{"compound": "cubic strontium titanium trioxide", "space_group": "Pm-3m, #221", "method": "DFT-PBE", "lowest Γ-point phonon frequency excluding acoustic modes (imaginary reported as negative) [cm-1]": -123.5}
{"compound": "dicalcium nitride hydride", "space_group": "P-3m1, #164", "system": "-2% axial strain in the [0001] direction", "method": "DFT-PBEsol", "lowest Γ-point phonon frequency excluding acoustic modes (imaginary reported as negative) [cm-1]": 185.2, "orientationally averaged electronic relative permittivity ε_r,∞": 5.712}
{"compound": "SrPbTi2O6", "space_group": "P4/mmm, #123", "method": "PET-MAD-S 1.6 (machine-learned potential)", "lowest Γ-point phonon frequency excluding acoustic modes (imaginary reported as negative) [cm-1]": -139.0}
{"compound": "Cd2MnZnS4", "space_group": "Cm", "method": "MACE-MPA-0 (machine-learned potential)", "lowest Γ-point phonon frequency excluding acoustic modes (imaginary reported as negative) [cm-1]": 48.70}
{"compound": "ordered PbHf0.5Ti0.5O3", "space_group": "Amm2, #38", "method": "SevenNet-0 (machine-learned potential)", "lowest Γ-point phonon frequency excluding acoustic modes (imaginary reported as negative) [cm-1]": -30.47}
{"compound": "RuNi3GeSi3", "space_group": "Pm, #6", "method": "MACE-MPA-0 (machine-learned potential)", "lowest Γ-point phonon frequency excluding acoustic modes (imaginary reported as negative) [cm-1]": 120.0}
{"compound": "InGa4AlSb6", "space_group": "P3m1, #156", "method": "PET-MAD-S 1.6 (machine-learned potential)", "lowest Γ-point phonon frequency excluding acoustic modes (imaginary reported as negative) [cm-1]": 26.03}
{"compound": "Cu2ScGaO4", "space_group": "P-3m1", "method": "DFT (r2SCAN)", "lowest Γ-point phonon frequency excluding acoustic modes (imaginary reported as negative) [cm-1]": 50.67}
{"compound": "Sn5Si7", "space_group": "Cm, #8", "method": "PET-MAD-S 1.6 (machine-learned potential)", "lowest Γ-point phonon frequency excluding acoustic modes (imaginary reported as negative) [cm-1]": 54.46}
{"compound": "Al2NP", "space_group": "P3m1", "system": "-1.2% biaxial strain in the (0001) plane", "method": "PET-OMat-S (machine-learned potential)", "lowest Γ-point phonon frequency excluding acoustic modes (imaginary reported as negative) [cm-1]": 160.8}
{"compound": "GaAlNP", "space_group": "P3m1, #156", "system": "+1.2% axial strain in the [11-20] direction", "method": "DFT (LDA)", "lowest Γ-point phonon frequency excluding acoustic modes (imaginary reported as negative) [cm-1]": 111.0}
{"compound": "ordered Si0.5Ge0.5", "space_group": "R-3m, #166", "method": "GFN1-xTB (tight binding)", "lowest Γ-point phonon frequency excluding acoustic modes (imaginary reported as negative) [cm-1]": 64.64}
{"compound": "NaGe3", "space_group": "Pm-3m, #221", "method": "DFT-PBEsol", "lowest Γ-point phonon frequency excluding acoustic modes (imaginary reported as negative) [cm-1]": -63.82}
{"compound": "B3V3N8", "space_group": "Pm, #6", "method": "PET-OMat-S+D3(BJ) (machine-learned potential)", "lowest Γ-point phonon frequency excluding acoustic modes (imaginary reported as negative) [cm-1]": -100.0}
{"compound": "Al2S3", "space_group": "R-3c", "system": "-3% biaxial strain in the (0001) plane", "method": "DFT-PBE", "lowest Γ-point phonon frequency excluding acoustic modes (imaginary reported as negative) [cm-1]": 164.2, "orientationally averaged electronic relative permittivity ε_r,∞": 7.203}
{"compound": "H-LaBO3", "space_group": "P21/m", "system": "-1% uniaxial strain along [001]", "method": "DFT-PBE", "lowest Γ-point phonon frequency excluding acoustic modes (imaginary reported as negative) [cm-1]": 63.70, "orientationally averaged electronic relative permittivity ε_r,∞": 3.699, "orientationally averaged refractive index in the long-wavelength limit": 1.923, "expt.": "unstrained LaBO3 (Pnma): refractive index = 1.8 (powder, at 589 nm, least principal value, grain immersion in white light)"}